Calculated properties

| crystal | space group | case | experimental value | method | cell volume per atom [Å³/atom] |
|---|---|---|---|---|---|
| monoclinic CuPb2As3 | Cc, monoclinic | -1.5% equibiaxial strain in (010) | - | DFT (r2SCAN) | 27 |
| orthorhombic HfCoZn | Cmcm, orthorhombic | ε_[100] = +0.75%, uniaxial | - | hybrid DFT (HSE06) | 15 |
| orthorhombic SnGe3Si6 | Imm2, orthorhombic | - | - | DFT-LDA | 21 |
| tetragonal Ca10CuAg | I4/mmm, tetragonal | +2.4% equibiaxial strain in (110) | - | DFT (PBEsol) | 35 |
| monoclinic LaY3Pd4O10 | Pm, monoclinic | +2.4% equibiaxial strain in (001) | - | DFT (PBEsol) | 13 |
| trigonal V6N2O | P-31m, trigonal | - | - | DFT-LDA | 10 |
| rhombohedral HgCd4STe4 | R3m, rhombohedral | -0.8% equibiaxial strain in (0001) | - | DFT (PBEsol) | 32 |
| Zr3Ga | P63/mmc | - | - | hybrid DFT (HSE06) | 21 |
| MoNiGe2 | P4mm | - | - | DFT (PBEsol) | 15 |
| cubic NiIn2 | Fm-3m, cubic | +1% equibiaxial strain in (001) | - | vdW-DF3-opt1 | 19 |
| InAl2Te3 | C2/m | - | - | HSE06+D3(BJ) | 31 |
| trigonal LiAlTe2 | P3m1, trigonal | - | - | LC-ωPBE | 25 |
| RaPdI6 | R-3m | - | - | DFT (PBEsol) | 37 |
| Nb4SiCN2 | Pmm2 | - | - | DFT (r2SCAN) | 13 |
| orthorhombic NbRuNiCu | Pmmm, orthorhombic | - | - | DFT (r2SCAN) | 13 |
| orthorhombic AgPS | Pnma, orthorhombic | - | - | hybrid DFT (HSE06) | 21 |
| triclinic Rb2Sb2STe3 | P1, triclinic | - | - | DFT (PBEsol) | 39 |
| tetragonal NbCu | P4/mmm, tetragonal | - | - | DFT (PBEsol) | 14 |
| Y2Ir2Ag | Immm | - | - | PET-OMat-S (machine-learned potential) | 21 |
| monoclinic GeSiCSn | Cc, monoclinic | at 5 GPa | - | DFT (PBEsol) | 17 |
| tetragonal ZrTiPt2Si2 | P-4m2, tetragonal | - | - | PET-OMat-S (machine-learned potential) | 18 |
| rhombohedral IrSF | R3m, rhombohedral | - | - | HSE06+D3 | 16 |
| LaCuSn | F-43m | - | - | MS2 | 25 |
| tetragonal LuCoIn5 | P4/mmm, tetragonal | - | - | vdW-DF-C09 | 21 |
| cubic HfPt7 | Fm-3m, cubic | - | - | TM | 15 |
| fluorite-type SrCl2 | - | ε_[110] = -0.8%, uniaxial | unstrained SrCl2 (Fm-3m): volume 28.30 Å³/atom (diffraction) | MACE-MPA-0+D3(BJ) (machine-learned potential) | 28 |
| Cu2InGaTe2Se2 | Fmm2 | - | - | r2SCAN+rVV10 | 26 |
| monoclinic Ge5SSeTe3 | Cm, monoclinic | - | - | DFT-LDA | 24 |
| rhombohedral RbScC2O6 | R-3, rhombohedral | - | - | DFT (r2SCAN) | 14 |
| rhombohedral Sn2Ge3SiN8 | R3m, rhombohedral | ε_[0001] = +0.75%, uniaxial | - | DFT (PBEsol) | 11 |
| orthorhombic In2Al2PAs3 | Fmm2, orthorhombic | - | - | DFT (r2SCAN) | 25 |
| monoclinic In2Ga2Se3Te | Cm, monoclinic | - | - | SevenNet-0+D3(BJ) (machine-learned potential) | 28 |